Calculated properties

1. Al2TaNbO8 in #8, -3% biaxial strain in the (001) plane, other dimensions held: HSE06@PBE theoretical energy gap 5.24 eV
2. TiSi2O6 in #5, +1.5% biaxial strain in the (001) plane, other dimensions held: DFT (LDA) theoretical energy gap 4.39 eV
3. SrCl2 in #58: hybrid DFT (HSE06) theoretical energy gap 6.76 eV; vs experiment: SrCl2 (Fm-3m): band gap = 7.5 eV (Cl K and L2)
4. ordered In1.5Ga0.5O3 in #146: PBE0 theoretical energy gap 3.40 eV